Simulation summary

## hexagonal-diamond Ge [P6<sub>3</sub>/mmc]
DFT (PBE) results
ρ<sub>calc</sub>: 5.054 g/cm³
average nearest-neighbor distance: 2.489 Å
unit cell dimension a: 4.059 Å
lattice constant c: 6.688 Å
mean bond length between the Ge site and its 4 nearest neighbours: 2.493 Å
expt.: Ge (P63/mmc): a = 3.986, c = 6.577 Å (nanostructure, synchrotron X-ray diffraction); Ge (phase not stated): density = 5.33 g/cm³ (77 K)

## B3 TiC
DFT (PBE) results
remark: without LO-TO splitting
highest phonon wavenumber at q = 0 (without LO–TO splitting): 546 cm⁻¹

## HoRu2Ge2 [No. 139]
DFT (PBEsol) results
net spin moment: 0.7 μ_B/atom

## α-Si<sub>3</sub>N<sub>4</sub> [P31c]
DFT (PBE) results
unit cell dimension a: 7.812 Å
lattice constant c: 5.662 Å
ρ<sub>calc</sub>: 3.114 g/cm³
average nearest-neighbor distance: 1.740 Å
shortest interatomic distance involving Si: 1.734 Å
expt.: a = 7.8 Å (α, hexagonal), density = 3.19 g/cm³ (α)

## monoclinic AlScYN<sub>3</sub> [Cm]
r2SCAN meta-GGA results
V/N: 11 Å³ per atom

## tetragonal Sn<sub>2</sub>Sr<sub>3</sub>Ba<sub>3</sub>S<sub>2</sub> [P-4m2]
DFT (PBE) results
V/N: 40 Å³ per atom

## defect chalcopyrite In<sub>2</sub>HgTe<sub>4</sub>
DFT (PBEsol) results
ρ<sub>calc</sub>: 6.510 g/cm³
average nearest-neighbor distance: 2.812 Å
unit cell dimension a: 6.225 Å
lattice constant c: 12.38 Å
mean bond length between the In site and its 4 nearest neighbours: 2.814 Å
expt.: density = 6.3 g/cm³ (defect chalcopyrite, structure assignment uncertain), a = 6.206 Å (tetragonal, chalcopyrite type)

## Ti [Fm-3m], +1.6% uniaxial strain along [110], other dimensions held
r2SCAN meta-GGA results
D(E) averaged from about 0.2 eV below to about 0.2 eV above E<sub>F</sub>: 1.537 states/eV per atom
average Fermi velocity: 3.586 10⁵ m/s